Calculated properties

Within HSE06 hybrid DFT, the Al2Ge2O7 (010) surface (space group P2_1/c) (9.6 Å film) is found to have a calculated smallest valence-to-conduction band gap at the same k-point of 4.824 eV.
Within rev-vdW-DF2, CaPb3Mo2O10 (space group Pmm2) is found to have a m_e* of 3.77 m_0.
Within HSE12, Ba3CaO4 (space group Pm-3m) is found to have a direction-averaged hole mass m_h (harmonic mean) of 0.847 m_0.
Within HSE06 hybrid DFT, Sr2CaAg3 (space group P-3m1) is found to have a calculated VBM–CBM gap of 0.00 eV.
Within HSE06 hybrid DFT, the Li4ZnN2 (11-20) surface (space group R-3m) (7.2 Å film) is found to have an IP of 4.38 eV.
Mg4N2HF (space group Imma) was studied in LC-ωPBE, where its calculated VBM–CBM gap equals 7.69 eV.
Within HSE06 hybrid DFT, the RaZnPF (100) surface (space group P4/nmm) (8.3 Å film) is found to have a calculated VBM–CBM gap of 1.89 eV.
Within r2SCAN meta-GGA, the ScPo (11-20) surface (space group P6_3/mmc) (8.0 Å film) is found to have a mean nearest-neighbour distance of 2.909 Å, a film thickness measured between the outermost atomic centers of 6.661 Å and a minimum interatomic distance of 2.835 Å.
Within PET-MAD-S 1.6 (machine-learned potential), the MgCd4Se2Te3 (11-20) surface (space group R3m) (4.5 Å film) is found to have a surface energy of 0.27 J m⁻².
Within HSE06 hybrid DFT, the Ca4N2ClI (11-20) surface (space group R-3m) (9.2 Å film) is found to have a mean nearest-neighbour distance of 2.495 Å, a film thickness measured between the outermost atomic centers of 8.994 Å and a minimum interatomic distance of 2.213 Å.
Within r²SCAN+rVV10, W2TlInO2Br8 (space group P-1) is found to have an electronic DOS in a window of about ±0.4 eV centered on the Fermi energy of 0.543 states/eV per atom and an E_mix (ref. WTlOBr4 and WInOBr4, both C2/m) of -1.351 meV per atom.
Within HSE12s, V_Cu^{0} in Ag7Cu (space group Cmmm) (32-atom cell) is found to have an electronic DOS in a window of about ±0.4 eV centered on the Fermi energy of 0.220 states/eV per atom.
Within r2SCAN meta-GGA, Ge_Si (next to 2 Fe and 7 Zr) in Zr3Fe2Si3 (space group Cmcm) (1 in 18) is found to have a unit-cell parameter a of 3.850 Å, a cell parameter along the b axis of 10.00 Å, a c of 12.96 Å, a doped-site bond distance d_avg, averaged over the 9 nearest neighbours of 2.751 Å and a volume change per atom of 0.225 %.
Al8P5As3 (space group Cm) was studied in r2SCAN meta-GGA, where its unit-cell parameter a equals 12.88 Å, its cell parameter along the b axis equals 7.838 Å and its c equals 6.784 Å.
La2Se3S (space group Imm2) was studied in DFT (PBEsol), where its E_mix (ref. LaSe2 and LaS2, both Immm) equals 27.74 meV per atom.
Within WC, Cd9Hg6Te2Se13 (space group Cm) (close pair) (remark: doubtful: it includes the strain energy of another functional's geometry) is found to have a pair interaction energy (negative = attractive) of -0.061 eV.
Se substituting for Cl in RbNbCl6 (space group R-3m) (1 in 24) was studied in DFT (PBEsol), where its total magnetization of the cell equals 1 μB and its maximum site-projected spin moment equals 0.459 μB.
The (10-10) surface of NiPbF6 (space group R-3) (6.0 Å film) was studied in r2SCAN meta-GGA, where its conduction band minimum below the vacuum level equals 6.84 eV.
YPdZnGe2 (space group I-4m2) was studied in HSE03, where its electronic DOS in a window of about ±0.4 eV centered on the Fermi energy equals 0.189 states/eV per atom.
C_N in La2ZnN2 (space group I4/mmm) (1 in 10) was studied in DFT-LDA (remark: doubtful: it includes the strain energy of another functional's geometry), where its ΔE_sub equals 3.24 eV.
Within DFT (PBEsol), Fe_Sc^{0} (20-fold site) in ScFe3 (space group R-3m) (36-atom cell) is found to have an electronic DOS in a window of about ±0.4 eV centered on the Fermi energy of 0.998 states/eV per atom, a spin polarization near E_F of -3.83 %, a total magnetization of the cell of 42.8 μB and a maximum site-projected spin moment of 3.028 μB.
the Ca3SnSe4 (110) surface (space group P4/mmm) (5.9 Å film) was studied in r2SCAN meta-GGA, where its IP equals 4.38 eV.
Within r2SCAN meta-GGA, the YNiSiN (100) surface (space group P4/nmm) (3.6 Å film) is found to have a work function of 3.52 eV.
A neutral Ag vacancy (10-fold site) in SrAg8Ga4 (space group C2/m) (26-atom cell) was studied in r2SCAN meta-GGA, where its electronic DOS in a window of about ±0.4 eV centered on the Fermi energy equals 0.308 states/eV per atom.
V_Mg^{0} in MgRh4Zn2In (space group P4/mmm) (32-atom cell) was studied in r2SCAN meta-GGA (remark: doubtful), where its electronic DOS in a window of about ±0.4 eV centered on the Fermi energy equals 0.599 states/eV per atom.
Zn5S4Te (space group I-4) was studied in PBEsol+D3, where its direction-averaged hole mass m_h (harmonic mean) equals 0.358 m_0.
In the lab, WMoS2Se2 (alloy, P63/mmc) shows an optical gap of 1.74 eV (nanostructure, UV-Vis absorbance). A two-dimensional (2D) nanosheet of WMoS2Se2 (space group C2/m) (3 layers) was studied in r2SCAN meta-GGA, where its calculated smallest valence-to-conduction band gap at the same k-point equals 1.727 eV.
Within r2SCAN meta-GGA, LaYCu2Hf4N8 (space group Amm2) is found to have a transverse elastic wave velocity in the polycrystal of 3.531 km s⁻¹ and an elastic-constant Debye temperature T_D of 505.1 K.
The (001) surface of NaCuF3 (space group Pnma) (5.4 Å film) was studied in HSE12s (remark: doubtful: it includes the strain energy of another functional's geometry), where its surface energy equals 0.31 J m⁻².
Within HSE06 hybrid DFT, the (11-20) surface of LaPtPdIn (space group R3m) (9.2 Å film) is found to have an electronic DOS in a window of about ±0.2 eV centered on the Fermi energy of 0.508 states/eV per atom.
Within HSE06+D3, a sheet of MgSnSi2O6 (space group R3) (2 layers) (remark: doubtful) is found to have a direction-averaged hole mass m_h (harmonic mean) of 7.191 m_0.
Within SG4, Cs2InBr5 (space group I4mm) is found to have a shear modulus (VRH average) of 3.36 GPa, a Hill-averaged Young's modulus of 8.78 GPa, a C11 of 11.23 GPa, a C12 of 4.97 GPa, a C13 of 6.12 GPa and a C33 of 11.65 GPa.